Calculated properties

## rock-salt ScAs (Fm-3m)
GGA-PBE results
mean atomic volume: 20.6 Å3/atom
experimental value: volume 20.39 Å³/atom (diffraction)

## ordered W₀.₁₂₅Mo₀.₈₇₅N (P6̄m2, hexagonal), +0.8% biaxial strain in the (0001) plane
GGA-PBE results
mean atomic volume: 10.2 Å3/atom

## TiNbN₂ (Pmm2, orthorhombic)
GGA-PBEsol results
mean atomic volume: 10.1 Å3/atom

## tetragonal barium titanate (P4mm, tetragonal), at 7.5 GPa
rigid-ion Morse (force field) results
remark: doubtful
mean atomic volume: 12.3 Å3/atom
experimental value: BaTiO3 (P4mm) at ambient pressure: volume 12.86 Å³/atom (diffraction)